Simulation summary

With r2SCAN+D4, we obtain for SbAs (R3m) an E_f of 0.0 eV/atom.
With r2SCAN, we obtain for Zn2Mg3O5 (R-3m, #166) an E_f of -2.4 eV/atom.
Calculations on GaTi4ZrHfCsSi9Te2 (Pmmm, #47) with r2SCAN+rVV10 yield an E_f of -0.7 eV/atom.
With r2SCAN, we obtain for Al2Hg2Ni3 (I4/mmm, #139) an E_f of -0.3 eV/atom.
Calculations on AlCo5Te2 (I4/mmm, #139) with r2SCAN yield an E_f of -0.1 eV/atom.
Calculations on RbKAl2Ta2O6F6 (Cm) with r2SCAN yield an E_f of -3.4 eV/atom.
Calculations on CaAs2O6 (P-31m, #162) with SCAN yield an E_f of -2.0 eV/atom.
With r2SCAN, we obtain for Ti9Sc4C11 (C2/m, #12) an E_f of -0.9 eV/atom.
Calculations on Hf3Si4Se2 (I4/mmm, #139) with r2SCAN+rVV10 yield an E_f of -0.9 eV/atom.
With r2SCAN, we obtain for 1T-ZrS2 (P-3m1) an E_f of -1.8 eV/atom. In experiments on ZrS2 (P-3m1), the formation enthalpy is -573 kJ/mol, or -1.98 eV/atom (powder, assessed value from the OECD NEA thermochemical review).
Calculations on BeZrTe (Cmcm) with r2SCAN yield an E_f of -0.8 eV/atom.
With r2SCAN, we obtain for Ga4Pd6La (P-6m2, #187) an E_f of -0.8 eV/atom.